Relaxed structures from a DFT study of Br on Te's site in As2Te3 (C2/m)

They can include metastable forms and reference structures, such as a clean host or a free molecule. Learned potentials proposed many of the starting structures, and made any amorphous part.

A periodic cell (20 As, 1 Br and 29 Te atoms, charge +1), relaxed in r2SCAN+rVV10:
50
Lattice="-0.8559 0 9.9521 7.3066 -10.0542 0.0239 7.3066 10.0542 0.0239" pbc="T T T"
Te 5.376 -6.067 0.344
Te 5.377 6.069 0.343
Te 5.452 -2.045 0.362
Te 12.652 0.003 0.385
Te 5.453 2.043 0.362
As 10.139 -3.964 1.353
As 10.137 3.965 1.353
As 2.987 -2.134 1.503
As 10.137 0 1.45
As 2.989 2.135 1.505
Te 7.454 -4.043 2.741
Te 7.448 4.043 2.738
Te 7.502 -8.04 2.773
Te 7.431 -0.001 2.764
Te 7.499 8.044 2.769
Te 3.666 -4.012 3.341
Te 3.673 4.014 3.342
Te 10.935 -2.019 3.384
Te 3.696 0 3.415
Te 10.93 2.022 3.386
As 8.455 -6.031 4.245
As 8.459 -2.024 4.225
As 1.222 0 4.237
As 8.452 2.022 4.224
As 8.446 6.034 4.239
As 5.308 -6.072 5.782
As 5.228 -2.055 5.754
As 12.623 0.002 5.806
As 5.23 2.057 5.754
As 5.307 6.076 5.78
Te 10.112 -4.031 6.58
Te 2.788 -2.018 6.614
Te 10.132 0.001 6.573
Te 2.79 2.02 6.615
Te 10.113 4.033 6.579
Te 6.281 -4.046 7.248
Te 6.282 4.048 7.245
Te 6.285 -8.068 7.308
Te 6.187 -0.001 7.283
Te 6.284 8.07 7.308
As 3.574 -4.057 8.532
As 3.577 4.054 8.534
As 10.884 -1.98 8.588
As 3.718 0 8.556
As 10.883 1.982 8.586
Br 1.118 0.001 9.516
Te 8.388 -6.05 9.637
Te 8.342 -2.001 9.601
Te 8.341 2 9.6
Te 8.384 6.05 9.635

A periodic cell (20 As, 1 Br and 29 Te atoms, charge -1), relaxed in r2SCAN+rVV10 with forces of up to 0.11 eV/Å left:
50
Lattice="-0.8559 0 9.9521 7.3066 -10.0542 0.0239 7.3066 10.0542 0.0239" pbc="T T T"
Te 5.434 -2.045 0.343
Te 12.651 0.007 0.337
Te 5.393 6.086 0.303
Te 5.346 -6.102 0.351
Te 5.46 2.106 0.428
As 10.099 3.972 1.295
As 10.203 -3.849 1.492
As 3.02 2.181 1.523
As 2.974 -2.085 1.556
As 10.224 -0.122 1.597
Te 7.51 -8.029 2.841
Te 7.429 -4.016 2.834
Te 7.413 -0.01 2.843
Te 7.445 4.043 2.79
Te 7.557 8.036 2.811
Te 3.737 -3.995 3.328
Te 11.017 -2.01 3.323
Te 3.735 -0.022 3.422
Te 10.947 2.006 3.434
Te 3.681 4.052 3.417
As 8.46 -6.026 4.309
As 1.263 0.009 4.275
As 8.477 2.018 4.263
As 8.536 6.009 4.262
As 8.066 -2.008 4.498
As 5.661 -2.075 5.558
As 12.423 0.03 5.739
As 5.221 2.067 5.736
As 5.287 -6.043 5.756
As 5.249 6.067 5.767
Te 10.095 4.09 6.534
Te 10.065 -4.039 6.585
Te 9.939 0.001 6.626
Te 2.792 1.971 6.565
Te 2.644 -2.016 6.734
Te 6.22 -8.086 7.221
Te 6.353 -4.055 7.222
Te 6.223 -0.066 7.217
Te 6.292 4.045 7.209
Te 6.174 8.127 7.237
As 3.62 -0.244 8.325
As 3.508 -3.977 8.488
As 10.819 -1.985 8.547
As 10.822 1.978 8.642
As 3.592 4.037 8.646
Te 8.302 2.023 9.619
Te 8.392 -6.106 9.664
Te 8.314 -1.995 9.685
Br 0.968 0.01 9.729
Te 8.366 6.041 9.654

A periodic cell (20 As, 1 Br and 29 Te atoms, charge +1), relaxed in r2SCAN+rVV10:
50
Lattice="-0.8559 0 9.9521 7.3066 -10.0542 0.0239 7.3066 10.0542 0.0239" pbc="T T T"
Te 5.413 -6.046 0.382
Te 5.389 -2.033 0.358
Te 12.684 -0.001 0.399
Te 5.393 2.033 0.36
Te 5.414 6.045 0.379
As 2.821 -2.114 1.233
As 2.825 2.114 1.232
As 10.144 -0.002 1.415
As 10.217 -3.997 1.502
As 10.217 3.998 1.504
Te 7.428 -8.049 2.734
Te 7.447 -0.001 2.747
Te 7.426 8.05 2.736
Te 7.486 -4.031 2.767
Te 7.487 4.028 2.767
Te 3.654 -3.98 3.361
Te 10.937 -2.017 3.429
Te 10.934 2.014 3.428
Te 3.655 3.978 3.358
Br 3.437 -0.002 3.5
As 8.503 -6.05 4.237
As 8.449 -2.001 4.244
As 1.042 0.001 4.17
As 8.447 1.997 4.246
As 8.501 6.048 4.236
As 5.3 -6.045 5.76
As 5.354 -2.003 5.803
As 12.572 0 5.791
As 5.353 2 5.804
As 5.3 6.047 5.759
Te 10.133 -4.04 6.626
Te 2.874 -2.011 6.591
Te 10.085 -0.001 6.624
Te 2.873 2.009 6.588
Te 10.132 4.037 6.625
Te 6.29 -8.053 7.243
Te 6.291 8.05 7.244
Te 6.309 -4.053 7.284
Te 6.321 -0.003 7.326
Te 6.309 4.051 7.28
As 3.627 -4.059 8.516
As 3.629 4.058 8.514
As 10.899 -2.002 8.618
As 3.621 0 8.563
As 10.899 2.004 8.618
Te 1.057 -0.002 9.515
Te 8.367 -6.015 9.59
Te 8.367 6.012 9.591
Te 8.375 -2.028 9.659
Te 8.377 2.026 9.663

A periodic cell (20 As, 1 Br and 29 Te atoms, charge -1), relaxed in r2SCAN+rVV10 with forces of up to 0.11 eV/Å left:
50
Lattice="-0.8559 0 9.9521 7.3066 -10.0542 0.0239 7.3066 10.0542 0.0239" pbc="T T T"
Te 12.802 -0.009 0.289
Te 5.487 -5.955 0.367
Te 5.378 -1.979 0.394
Te 5.377 1.963 0.392
Te 5.489 5.938 0.365
As 10.323 -4.075 1.414
As 2.833 -2.013 1.38
As 10.332 -0.01 1.413
As 2.834 1.997 1.377
As 10.32 4.056 1.417
Te 7.332 -8 2.715
Te 7.337 7.981 2.719
Te 7.548 -3.966 2.83
Te 7.549 3.94 2.835
Te 7.672 -0.015 2.867
Te 3.669 -3.941 3.445
Te 11.192 -2.063 3.432
Br 3.64 -0.011 3.351
Te 11.19 2.039 3.438
Te 3.668 3.922 3.446
As 8.475 -6.049 4.229
As 8.476 6.025 4.232
As 8.708 -2.018 4.312
As 8.706 1.989 4.316
As 0.316 -0.008 4.356
As 12.573 -0.008 5.37
As 5.172 -6.02 5.647
As 5.177 6 5.649
As 5.18 -1.988 5.726
As 5.179 1.97 5.724
Te 10.045 -4.065 6.639
Te 2.73 -2.001 6.637
Te 2.73 1.982 6.637
Te 10.041 4.043 6.641
Te 9.8 -0.012 6.837
Te 6.221 -8.064 7
Te 6.226 8.043 6.997
Te 6.238 -4.005 7.181
Te 6.241 3.982 7.18
Te 6.139 -0.008 7.285
As 10.905 -1.924 8.43
As 10.895 1.905 8.428
As 3.532 -0.01 8.526
As 3.683 -3.987 8.599
As 3.684 3.97 8.594
Te 0.987 -0.01 9.604
Te 8.427 -6.052 9.668
Te 8.473 -2.04 9.728
Te 8.464 2.017 9.73
Te 8.426 6.031 9.675

A periodic cell (20 As, 1 Br and 29 Te atoms, atomic moments summing to 0.6 μB), relaxed in r2SCAN+rVV10 with forces of up to 0.14 eV/Å left:
50
Lattice="-0.8559 0 9.9521 7.3066 -10.0542 0.0239 7.3066 10.0542 0.0239" pbc="T T T"
Te 5.449 -5.989 0.334
Te 12.777 -0.009 0.297
Te 5.454 5.966 0.338
Te 5.37 -2.005 0.392
Te 5.368 1.989 0.394
As 10.293 -4.063 1.432
As 2.829 -2.034 1.373
As 10.292 -0.012 1.431
As 2.828 2.018 1.37
As 10.29 4.042 1.437
Te 7.316 -8.038 2.717
Te 7.317 8.017 2.722
Te 7.526 -3.987 2.78
Te 7.62 -0.01 2.81
Te 7.527 3.966 2.79
Te 3.638 -3.951 3.413
Te 11.108 -2.052 3.43
Br 3.587 -0.011 3.384
Te 11.116 2.027 3.436
Te 3.629 3.933 3.416
As 8.446 -6.042 4.224
As 8.456 6.021 4.228
As 8.618 -2.018 4.279
As 8.625 1.994 4.284
As 0.387 -0.009 4.359
As 12.586 -0.006 5.567
As 5.197 -6.002 5.677
As 5.204 5.982 5.681
As 5.292 -1.979 5.76
As 5.298 1.957 5.758
Te 10.06 -4.076 6.622
Te 2.809 -1.988 6.589
Te 2.815 1.969 6.585
Te 10.054 4.054 6.622
Te 9.959 -0.01 6.713
Te 6.265 -8.032 7.066
Te 6.27 8.014 7.064
Te 6.264 -4.021 7.225
Te 6.269 3.997 7.228
Te 6.281 -0.012 7.316
As 3.632 -3.979 8.547
As 10.908 -1.983 8.502
As 10.9 1.963 8.504
As 3.633 3.96 8.544
As 3.554 -0.011 8.561
Te 1.024 -0.011 9.562
Te 8.401 -6.057 9.651
Te 8.44 -2.026 9.695
Te 8.435 2.004 9.7
Te 8.403 6.035 9.658

A periodic cell (20 As, 1 Br and 29 Te atoms, charge +1), relaxed in r2SCAN+rVV10 with forces of up to 0.14 eV/Å left:
50
Lattice="-0.8559 0 9.9521 7.3066 -10.0542 0.0239 7.3066 10.0542 0.0239" pbc="T T T"
Te 5.442 -2.04 0.314
Te 5.452 2.034 0.306
Te 5.403 -6.06 0.374
Te 5.407 6.06 0.369
Te 12.703 0.003 0.463
As 10.15 -3.883 1.319
As 10.144 3.885 1.321
As 2.978 -2.016 1.394
As 2.98 2.004 1.376
As 10.188 0.001 1.507
Te 7.578 -8.037 2.847
Te 7.531 -4.069 2.838
Te 7.475 -0.005 2.786
Te 7.527 4.064 2.834
Te 7.571 8.034 2.845
Te 10.969 -1.981 3.423
Te 3.764 -0.002 3.396
Te 10.957 1.977 3.426
Te 3.812 -4.07 3.517
Te 3.817 4.073 3.519
As 8.558 -6.047 4.345
As 8.503 -2.007 4.289
As 1.291 -0.004 4.302
As 8.491 2.002 4.289
As 8.558 6.043 4.341
As 4.871 2.312 5.34
As 4.886 -2.288 5.362
As 5.207 -6.121 5.756
As 12.612 0.003 5.833
As 5.206 6.129 5.755
Te 2.623 -2.046 6.649
Te 2.622 2.046 6.646
Te 10.041 -3.958 6.672
Te 10.13 -0.001 6.667
Te 10.042 3.959 6.669
Te 6.169 -4.017 7.028
Br 6.178 -0.059 6.965
Te 6.171 4.018 7.019
Te 6.25 -8.057 7.342
Te 6.252 8.063 7.34
As 3.652 -0.008 8.471
As 3.619 -4.07 8.568
As 10.927 -1.962 8.609
As 10.925 1.968 8.61
As 3.624 4.067 8.564
Te 8.351 -1.975 9.622
Te 1.202 -0.005 9.637
Te 8.351 1.972 9.624
Te 8.411 -6.019 9.669
Te 8.404 6.015 9.673

A periodic cell (20 As, 1 Br and 29 Te atoms, charge -1), relaxed in r2SCAN+rVV10 with forces of up to 0.13 eV/Å left:
50
Lattice="-0.8559 0 9.9521 7.3066 -10.0542 0.0239 7.3066 10.0542 0.0239" pbc="T T T"
Te 5.367 -6.065 0.391
Te 5.47 -2.025 0.41
Te 12.657 0.002 0.422
Te 5.471 2.031 0.412
Te 5.372 6.069 0.391
As 10.081 -3.979 1.315
As 10.079 3.983 1.314
As 2.986 -2.094 1.512
As 10.14 0.004 1.486
As 2.985 2.1 1.512
Te 7.309 -4.027 2.645
Te 7.309 4.024 2.645
Te 7.356 -8.046 2.671
Te 7.335 0 2.719
Te 7.356 8.047 2.671
Te 3.538 -3.983 3.362
Te 10.814 -2.035 3.414
Te 10.813 2.038 3.414
Te 3.543 3.985 3.364
Te 3.573 0 3.482
As 8.29 -6.033 4.116
As 8.297 -2.041 4.142
As 1.038 0.005 4.117
As 8.296 2.048 4.142
As 8.287 6.043 4.116
As 5.482 -2.143 5.849
As 12.723 -0.003 5.81
As 5.452 -6.045 5.853
As 5.486 2.138 5.85
As 5.453 6.04 5.853
Te 10.248 -4.046 6.601
Te 2.995 -2.015 6.571
Te 10.225 -0.001 6.58
Te 2.998 2.014 6.57
Te 10.245 4.047 6.6
Te 6.391 -8.082 7.305
Te 6.373 0.002 7.275
Te 6.39 8.083 7.306
Te 6.429 -4.091 7.392
Te 6.43 4.093 7.394
As 3.783 -0.002 8.437
As 3.649 -4.048 8.59
As 10.934 -1.972 8.594
As 10.934 1.967 8.593
As 3.653 4.047 8.591
Br 1.176 -0.001 9.362
Te 8.415 -6.097 9.598
Te 8.364 -1.994 9.575
Te 8.364 1.99 9.576
Te 8.412 6.095 9.6

A periodic cell (20 As, 1 Br and 29 Te atoms, charge +1), relaxed in HSE06:
50
Lattice="-0.8559 0 9.9521 7.3066 -10.0542 0.0239 7.3066 10.0542 0.0239" pbc="T T T"
Te 5.358 -6.075 0.326
Te 5.433 -2.051 0.339
Te 5.434 2.053 0.339
Te 5.361 6.078 0.325
Te 12.626 0.003 0.37
As 10.155 -3.953 1.341
As 10.152 3.952 1.34
As 3.005 -2.154 1.508
As 10.153 0.001 1.456
As 3.007 2.155 1.511
Te 7.475 -4.039 2.727
Te 7.455 -0.001 2.742
Te 7.469 4.039 2.723
Te 7.512 -8.038 2.784
Te 7.509 8.041 2.779
Te 3.662 -4.005 3.336
Te 3.667 4.006 3.338
Te 10.927 -2.019 3.377
Te 3.698 -0.001 3.418
Te 10.923 2.02 3.378
As 8.474 -6.028 4.224
As 8.464 -2.023 4.194
As 1.235 0 4.221
As 8.459 2.022 4.192
As 8.466 6.03 4.218
As 5.298 -6.07 5.802
As 5.223 -2.049 5.767
As 12.613 0.002 5.817
As 5.223 2.051 5.765
As 5.297 6.072 5.802
Te 10.122 -4.03 6.59
Te 2.801 -2.021 6.616
Te 10.144 0.001 6.583
Te 2.801 2.023 6.616
Te 10.123 4.033 6.589
Te 6.26 -8.059 7.309
Te 6.258 -4.041 7.252
Te 6.147 0 7.306
Te 6.258 4.042 7.251
Te 6.26 8.06 7.309
As 3.557 -4.066 8.526
As 3.559 4.065 8.528
As 10.873 -1.973 8.588
As 3.679 0 8.561
As 10.871 1.973 8.588
Te 8.357 -1.996 9.628
Br 1.155 0 9.559
Te 8.355 1.996 9.627
Te 8.406 -6.034 9.657
Te 8.404 6.033 9.655

A periodic cell (20 As, 1 Br and 29 Te atoms, charge -1), relaxed in HSE06:
50
Lattice="-0.8559 0 9.9521 7.3066 -10.0542 0.0239 7.3066 10.0542 0.0239" pbc="T T T"
Te 5.332 -6.15 0.319
Te 5.445 -2.067 0.263
Te 12.59 -0.007 0.284
Te 5.334 6.101 0.285
Te 5.469 2.144 0.379
As 10.116 3.989 1.252
As 10.201 -3.806 1.485
As 3.054 2.245 1.502
As 3.079 -2.095 1.609
As 10.213 -0.128 1.624
Te 7.49 -4.053 2.922
Te 7.488 0.001 2.888
Te 7.541 4.064 2.875
Te 7.718 8.082 2.914
Te 7.639 -8.061 2.989
Te 3.857 -4.028 3.302
Te 11.075 -2.012 3.284
Te 3.959 -0.023 3.383
Te 11.023 1.961 3.427
Te 3.78 4.061 3.392
As 8.58 2.039 4.306
As 8.697 6.019 4.299
As 8.626 -6.009 4.398
As 1.53 0.034 4.363
As 7.992 -2.015 4.558
As 5.581 -2.061 5.475
As 5.15 -6.069 5.683
As 12.26 0.014 5.701
As 5.097 2.036 5.662
As 5.083 6.054 5.761
Te 9.987 4.079 6.529
Te 9.928 -4.057 6.618
Te 2.696 1.96 6.561
Te 9.829 -0.01 6.661
Te 2.575 -2.031 6.754
Te 6.12 -8.102 7.127
Te 6.25 -4.081 7.109
Te 6.189 4.037 7.132
Te 6.108 -0.062 7.161
Te 6.034 8.109 7.194
As 3.476 -3.939 8.438
As 3.57 -0.223 8.36
As 10.729 -1.947 8.516
As 10.788 1.975 8.662
As 3.607 4.063 8.682
Te 8.289 2.053 9.632
Te 8.425 -6.123 9.704
Te 8.274 -1.999 9.724
Br 1.133 -0.014 9.718
Te 8.408 6.055 9.716

A periodic cell (20 As, 1 Br and 29 Te atoms, net moment 1 μB), relaxed in HSE06:
50
Lattice="-0.8559 0 9.9521 7.3066 -10.0542 0.0239 7.3066 10.0542 0.0239" pbc="T T T"
Te 5.355 -6.076 0.37
Te 5.437 -2.052 0.387
Te 12.621 0.003 0.415
Te 5.439 2.053 0.388
Te 5.359 6.08 0.37
As 10.132 -3.961 1.332
As 10.129 3.963 1.332
As 2.987 -2.14 1.506
As 10.133 0 1.461
As 2.99 2.142 1.506
Te 7.367 -4.043 2.646
Te 7.362 4.041 2.644
Te 7.424 -8.046 2.709
Te 7.354 -0.002 2.662
Te 7.422 8.05 2.707
Te 3.552 -3.998 3.353
Te 10.803 -2.019 3.399
Te 3.604 0 3.435
Te 10.8 2.019 3.4
Te 3.556 4 3.353
As 8.329 -6.025 4.146
As 8.305 -2.025 4.118
As 1.116 0.002 4.147
As 8.302 2.025 4.116
As 8.323 6.029 4.143
As 5.356 -2.067 5.847
As 5.359 2.066 5.849
As 5.406 -6.066 5.857
As 12.713 0 5.871
As 5.411 6.068 5.858
Te 10.222 -4.032 6.597
Te 2.906 -2.026 6.623
Te 10.225 0 6.598
Te 2.909 2.028 6.623
Te 10.217 4.034 6.597
Te 6.357 -4.055 7.326
Te 6.257 0 7.338
Te 6.36 4.057 7.328
Te 6.345 -8.068 7.351
Te 6.346 8.072 7.354
As 3.605 -4.067 8.551
As 10.898 -1.977 8.593
As 3.723 -0.001 8.553
As 10.896 1.977 8.593
As 3.608 4.067 8.552
Br 1.198 0 9.463
Te 8.431 -6.051 9.623
Te 8.376 -2.007 9.59
Te 8.374 2.004 9.591
Te 8.428 6.05 9.623

A periodic cell (20 As, 1 Br and 29 Te atoms, charge -1), relaxed in HSE06:
50
Lattice="-0.8559 0 9.9521 7.3066 -10.0542 0.0239 7.3066 10.0542 0.0239" pbc="T T T"
Te 5.356 -6.063 0.389
Te 5.444 -2.04 0.414
Te 12.635 0.002 0.432
Te 5.446 2.045 0.414
Te 5.357 6.067 0.388
As 10.101 -3.975 1.302
As 10.1 3.978 1.301
As 2.985 -2.106 1.494
As 10.146 0.003 1.483
As 2.984 2.112 1.492
Te 7.341 -4.032 2.64
Te 7.338 4.029 2.641
Te 7.378 -8.047 2.677
Te 7.355 -0.001 2.699
Te 7.378 8.051 2.677
Te 3.516 -3.971 3.348
Te 3.518 3.973 3.349
Te 10.803 -2.035 3.397
Te 3.549 0 3.436
Te 10.802 2.036 3.397
As 8.29 -6.027 4.101
As 8.301 -2.039 4.105
As 1.04 0.005 4.1
As 8.3 2.044 4.106
As 8.287 6.037 4.099
As 12.712 -0.002 5.847
As 5.447 -6.051 5.885
As 5.481 -2.13 5.878
As 5.485 2.125 5.88
As 5.448 6.047 5.884
Te 10.257 -4.048 6.603
Te 3.012 -2.014 6.588
Te 10.234 0 6.606
Te 3.015 2.014 6.587
Te 10.256 4.049 6.602
Te 6.375 -8.083 7.31
Te 6.338 0.001 7.308
Te 6.375 8.084 7.31
Te 6.42 -4.088 7.387
Te 6.423 4.092 7.389
As 3.769 -0.001 8.464
As 3.638 -4.056 8.593
As 10.921 -1.976 8.6
As 10.922 1.974 8.6
As 3.641 4.054 8.594
Br 1.215 -0.001 9.366
Te 8.431 -6.069 9.594
Te 8.385 -1.995 9.579
Te 8.385 1.992 9.579
Te 8.43 6.067 9.595

A periodic cell (20 As, 1 Br and 29 Te atoms, charge +1), relaxed in DD-RSH-CAM:
50
Lattice="-0.8559 0 9.9521 7.3066 -10.0542 0.0239 7.3066 10.0542 0.0239" pbc="T T T"
Te 5.366 -6.076 0.335
Te 5.448 -2.046 0.347
Te 5.449 2.05 0.348
Te 5.371 6.078 0.336
Te 12.626 0.003 0.382
As 10.142 -3.967 1.355
As 10.138 3.969 1.356
As 2.989 -2.151 1.515
As 10.134 0 1.457
As 2.991 2.15 1.518
Te 7.466 -4.037 2.726
Te 7.454 0 2.745
Te 7.46 4.036 2.72
Te 7.505 -8.037 2.774
Te 7.501 8.042 2.77
Te 3.671 -4.007 3.346
Te 3.676 4.008 3.347
Te 10.937 -2.022 3.378
Te 3.715 -0.001 3.427
Te 10.931 2.024 3.38
As 8.469 -6.028 4.236
As 8.465 -2.025 4.211
As 1.235 0 4.226
As 8.459 2.023 4.21
As 8.46 6.03 4.229
As 5.225 -2.055 5.748
As 5.225 2.057 5.748
As 5.301 -6.069 5.784
As 12.62 0.002 5.807
As 5.3 6.071 5.784
Te 10.113 -4.03 6.582
Te 2.795 -2.019 6.608
Te 10.134 0.001 6.569
Te 2.794 2.02 6.607
Te 10.114 4.034 6.581
Te 6.269 -8.053 7.311
Te 6.263 -4.041 7.256
Te 6.159 -0.001 7.297
Te 6.265 4.043 7.255
Te 6.268 8.055 7.31
As 3.568 -4.061 8.532
As 3.571 4.06 8.532
As 10.882 -1.975 8.582
As 3.7 0.001 8.551
As 10.88 1.976 8.58
Te 8.389 -6.038 9.647
Te 8.348 -1.999 9.622
Br 1.15 0 9.563
Te 8.348 2 9.623
Te 8.385 6.036 9.643

A periodic cell (20 As, 1 Br and 29 Te atoms, charge -1), relaxed in DD-RSH-CAM:
50
Lattice="-0.8559 0 9.9521 7.3066 -10.0542 0.0239 7.3066 10.0542 0.0239" pbc="T T T"
Te 5.477 -2.06 0.247
Te 5.363 -6.146 0.279
Te 12.618 0.01 0.268
Te 5.349 6.134 0.276
Te 5.525 2.146 0.364
As 10.135 3.982 1.287
As 10.162 -3.851 1.498
As 3.092 2.207 1.523
As 3.034 -2.131 1.579
As 10.193 -0.129 1.622
Te 7.527 -4.091 2.899
Te 7.532 0.031 2.891
Te 7.613 4.065 2.92
Te 7.723 -8.098 3.015
Te 7.778 8.083 2.952
Te 3.955 -4.031 3.29
Te 11.088 -2.011 3.303
Te 4.086 -0.011 3.399
Te 11.118 1.984 3.391
Te 3.858 4.065 3.388
As 8.791 6.02 4.345
As 8.697 -6.034 4.432
As 1.651 0.015 4.423
As 8.695 2.051 4.367
As 7.978 -2.021 4.534
As 5.494 -2.05 5.431
As 5.044 -6.086 5.64
As 12.134 0.009 5.631
As 5.002 2.049 5.584
As 4.975 6.074 5.716
Te 2.624 1.992 6.591
Te 9.889 4.063 6.555
Te 9.831 -4.048 6.661
Te 9.714 -0.005 6.671
Te 2.517 -2.019 6.773
Te 6.045 -8.125 7.073
Te 6.189 -4.101 7.073
Te 6.075 -0.043 7.121
Te 6.126 4.066 7.075
Te 5.99 8.126 7.124
As 3.602 -0.219 8.349
As 3.557 -3.952 8.475
As 10.766 -1.953 8.553
As 10.751 1.959 8.617
As 3.612 4.077 8.68
Te 8.411 -6.126 9.748
Te 8.272 -2 9.746
Te 8.251 2.07 9.656
Te 8.42 6.075 9.745
Br 1.086 -0.007 9.799

A periodic cell (20 As, 1 Br and 29 Te atoms, net moment 1 μB), relaxed in DD-RSH-CAM:
50
Lattice="-0.8559 0 9.9521 7.3066 -10.0542 0.0239 7.3066 10.0542 0.0239" pbc="T T T"
Te 5.367 -6.076 0.378
Te 5.45 -2.05 0.392
Te 12.631 0.003 0.424
Te 5.452 2.052 0.394
Te 5.37 6.079 0.378
As 10.122 -3.97 1.344
As 10.118 3.971 1.345
As 2.975 -2.134 1.51
As 10.118 0 1.461
As 2.977 2.136 1.51
Te 7.355 -4.041 2.639
Te 7.349 4.039 2.637
Te 7.42 -8.049 2.701
Te 7.344 -0.002 2.66
Te 7.418 8.054 2.699
Te 3.553 -4.005 3.367
Te 10.808 -2.022 3.411
Te 10.805 2.022 3.412
Te 3.558 4.007 3.367
Te 3.615 0 3.452
As 8.296 -2.025 4.129
As 8.293 2.026 4.128
As 8.312 -6.023 4.157
As 1.11 0.003 4.16
As 8.306 6.027 4.153
As 5.418 -6.066 5.848
As 5.361 -2.067 5.829
As 5.363 2.066 5.831
As 12.725 0 5.858
As 5.422 6.068 5.85
Te 10.216 -4.03 6.586
Te 2.9 -2.024 6.61
Te 10.225 0 6.578
Te 2.902 2.027 6.611
Te 10.212 4.032 6.586
Te 6.367 -4.05 7.331
Te 6.275 0 7.332
Te 6.37 4.053 7.333
Te 6.356 -8.067 7.358
Te 6.357 8.072 7.361
As 3.618 -4.063 8.549
As 3.737 -0.001 8.541
As 3.621 4.064 8.55
As 10.905 -1.978 8.587
As 10.903 1.978 8.587
Br 1.196 0 9.471
Te 8.418 -6.057 9.618
Te 8.36 -2.005 9.583
Te 8.359 2.003 9.583
Te 8.415 6.056 9.618

A periodic cell (20 As, 1 Br and 29 Te atoms, charge -1), relaxed in DD-RSH-CAM:
50
Lattice="-0.8559 0 9.9521 7.3066 -10.0542 0.0239 7.3066 10.0542 0.0239" pbc="T T T"
Te 5.368 -6.061 0.396
Te 5.456 -2.036 0.418
Te 12.643 0.003 0.441
Te 5.457 2.042 0.419
Te 5.369 6.066 0.395
As 10.091 -3.982 1.315
As 10.09 3.985 1.314
As 2.97 -2.101 1.498
As 10.13 0.002 1.488
As 2.969 2.105 1.497
Te 7.325 -4.028 2.635
Te 7.323 4.025 2.635
Te 7.37 -8.045 2.668
Te 7.343 -0.001 2.696
Te 7.371 8.049 2.668
Te 3.516 -3.977 3.359
Te 10.806 -2.042 3.411
Te 10.805 2.042 3.411
Te 3.517 3.978 3.36
Te 3.549 0 3.457
As 8.271 -6.024 4.113
As 8.288 -2.038 4.119
As 1.025 0.005 4.111
As 8.287 2.044 4.12
As 8.268 6.033 4.111
As 12.729 -0.003 5.832
As 5.458 -6.047 5.874
As 5.492 -2.131 5.861
As 5.495 2.125 5.863
As 5.459 6.043 5.873
Te 10.253 -4.048 6.592
Te 3.012 -2.015 6.574
Te 10.238 0 6.587
Te 3.013 2.015 6.572
Te 10.252 4.049 6.591
Te 6.389 -8.08 7.314
Te 6.358 0 7.307
Te 6.389 8.081 7.314
Te 6.434 -4.083 7.396
Te 6.437 4.087 7.397
As 3.784 -0.001 8.46
As 3.65 -4.052 8.586
As 10.933 -1.978 8.592
As 10.933 1.976 8.592
As 3.652 4.051 8.586
Br 1.208 -0.002 9.365
Te 8.421 -6.076 9.591
Te 8.374 -1.993 9.575
Te 8.374 1.99 9.575
Te 8.42 6.074 9.59

A periodic cell (20 As and 30 Te atoms), relaxed in HSE06 with forces of up to 0.12 eV/Å left:
50
Lattice="-0.8559 0 9.9521 7.3066 -10.0542 0.0239 7.3066 10.0542 0.0239" pbc="T T T"
Te 5.378 -6.052 0.332
Te 5.406 -2.008 0.314
Te 5.383 2.035 0.32
Te 5.319 6.05 0.339
Te 12.633 -0.006 0.371
As 10.132 -4.013 1.418
As 2.919 -2 1.387
As 10.138 0.032 1.424
As 2.902 2.013 1.403
As 10.2 4.044 1.423
Te 7.468 -4.047 2.737
Te 7.458 0.031 2.73
Te 7.533 -8.073 2.78
Te 7.523 4.061 2.767
Te 7.565 8.047 2.789
Te 3.72 -4.034 3.368
Te 10.889 -2.01 3.405
Te 3.727 0.003 3.366
Te 10.943 1.997 3.381
Te 3.653 4.036 3.359
As 8.509 -6.041 4.224
As 8.442 -2.005 4.192
As 1.281 -0.007 4.228
As 8.488 2.024 4.215
As 8.577 6.044 4.25
As 5.196 2.036 5.746
As 5.222 -6.041 5.764
As 5.228 -2.006 5.757
As 12.5 -0.009 5.796
As 5.181 6.054 5.759
Te 10.035 -4.013 6.626
Te 2.785 -2.012 6.596
Te 10.042 0.002 6.625
Te 2.752 2.01 6.61
Te 10.076 4.016 6.63
Te 6.214 -8.062 7.238
Te 6.245 -4.035 7.219
Te 6.235 0.031 7.205
Te 6.2 4.048 7.217
Te 6.203 8.044 7.238
As 3.591 -4.025 8.573
As 10.826 -1.993 8.612
As 3.591 0.032 8.566
As 10.835 1.997 8.577
As 3.525 4.068 8.551
Te 1.098 -0.009 9.64
Te 8.35 -6.042 9.658
Te 8.332 -2.006 9.652
Te 8.35 2.027 9.651
Te 8.405 6.046 9.661
